Calculated properties

With DFT (PBE), we obtain for silver cobalt oxide (P4/mmm) (at 8 GPa) (remark: not the ground state) a mean atomic volume of 11 Å3/atom.
Calculations on Ge$_{2}$Mn$_{3}$O$_{8}$ (P2$_{1}$/c) with PBE+U yield a length of lattice vector a of 6.123 angstrom, a unit cell dimension b of 5.089 angstrom, a length of lattice vector c of 10.37 angstrom and a conventional-cell β of 90.40 deg.
Calculations on cubic Laves phase ZrMn$_{2}$ (spins ferromagnetic) with AM05 yield an average DOS within approximately ±0.2 eV of the Fermi level of 1.145 states/eV per atom, a spin polarisation in the vicinity of the Fermi level of 40.36 % and a highest spin magnetic moment among all atomic sites of 0.823 μ_B.
With DFT (PBEsol), we obtain for Ni$_{3}$Au (Imm2) (+1.5% biaxial strain in the (010) plane) a magnetization M of 0.4 μB/atom. As measured, unstrained Ni0.75Au0.25 (alloy, Fm-3m) has a saturation moment per atom of 0.32 μB (quenched solid solution, from saturation magnetisation extrapolated to 0 K).
Calculations on GaAl$_{3}$ (Cmmm) with PET-OMat-S (machine-learned potential) yield an enthalpy of formation of 0.0 eV atom⁻¹.
With PBE+D3(BJ), we obtain for GaAl$_{2}$BN$_{4}$ (P$\bar{6}$m2) a min. optical phonon freq. at Γ (imag. as negative) of -160.2 cm^-1, an average ε$_{∞}$ of 5.392 and a zero-frequency electronic refractive index (directional average) of 2.322.
With WC, we obtain for calcite CaCO3 (R-3c) (+1.5% shear strain between [1-100] and [0001]) (remark: doubtful) a m$_{h}$* (harmonic average over directions) of 2.323 m_0.
Calculations on magnesium ferrite (I4$_{1}$/amd) (-2.4% uniaxial strain along [100], other dimensions held) with WC yield a magnetization M of 0.0 μB/atom. Measurements on unstrained MgFe2O4 (spinel, Fd-3m) find a saturation moment per atom of 0.157 μB.
Calculations on ZrTa$_{2}$NbN$_{4}$ (Cmmm) (at 4.5 GPa) with rSCAN yield an average DOS within approximately ±0.2 eV of the Fermi level of 0.365 states/eV per atom.
With DFT (PBE), we obtain for V$_{2}$SeS (Pmmn) an average DOS within approximately ±0.2 eV of the Fermi level of 0.852 states/eV per atom.
Calculations on Mg$_{2}$ZnO$_{3}$ (Immm) (-1.6% biaxial strain in the (010) plane) with DFT (PBEsol) yield a distance from zinc to the furthest atom in its first coordination sphere of 2.143 angstrom and an ε$_{⊥}$ (normal to the (010) plane) of 1.338 %.
Calculations on Ga$_{3}$Al$_{2}$P$_{3}$Sb$_{2}$ (R3m) (on the lattice of Ga3Al2As3Sb2) with DFT (PBE) (remark: doubtful) yield an average DOS within approximately ±0.2 eV of the Fermi level of 0.034 states/eV per atom.
Calculations on MgMnTe$_{2}$ (Cm) with DFT (PBEsol) yield an electron effective mass m* of 1.25 m_0.
Calculations on gadolinium scandate (P3m1) (on the lattice of LaScO3) with DFT (PBE) yield a ⟨d$_{NN}$⟩ of 2.188 angstrom and a mean bond length between the Gd site and its 6 nearest neighbours of 2.386 angstrom.
With GFN1-xTB (tight binding), we obtain for rock salt gallium arsenide a longitudinal acoustic velocity (polycrystalline average) of 3.920 km/s, a polycrystalline shear wave velocity of 1.776 km/s and a Debye temperature from elastic constants of 221.0 K. As measured, GaAs (F-43m) has a longitudinal speed of sound of 5150 m/s, a transverse speed of sound of 3.35 km/s (300 K) and a Debye temperature of 344 K (0 K).
With DFT (PBE), we obtain for LaScY$_{2}$O$_{6}$ (R3) a single-crystal elastic constant C13 of 86.59 GPa, a single-crystal elastic constant C33 of 166.1 GPa, a single-crystal elastic constant C44 of 55.00 GPa, an isotropic Poisson ratio (VRH) of 0.318, a longitudinal acoustic velocity (polycrystalline average) of 6.347 km/s and a polycrystalline shear wave velocity of 3.278 km/s.
Calculations on bismuth antimonide (P4/mmm) (started as P4/mmm) with DFT (PBEsol) yield an average DOS within approximately ±0.2 eV of the Fermi level of 0.562 states/eV per atom.
Calculations on TiWAgCu$_{2}$ (I4mm) with r2SCAN meta-GGA yield a mean atomic volume of 14 Å3/atom.
Calculations on δ-tungsten mononitride (+0.8% biaxial strain in the (0001) plane) with DFT (PBE) yield a mean atomic volume of 11 Å3/atom. Experiment gives unstrained WN (P-6m2) a volume of 10.23 Å³/atom (diffraction).
With r²SCAN+D3(BJ), we obtain for In$_{2}$AlTe$_{2}$S$_{2}$ (P3m1) a DOS at the Fermi level of 0.419 states/eV per atom.
With DFT (PBEsol), we obtain for ZrSi3O8 (Pm) a calculated band-gap energy of 4.0 eV.
Calculations on wurtzite InN (P63mc) with HSEsol yield a calculated band-gap energy of 0.7 eV. When it is measured, the band gap is 0.69 eV.
With PET-OMat-S (machine-learned potential), we obtain for beta-tin nitride a mean atomic volume of 17 Å3/atom.
With DFT (PBE), we obtain for TaNbSe3 (P21/m) (-1.5% uniaxial strain along [010]) a mean atomic volume of 20 Å3/atom.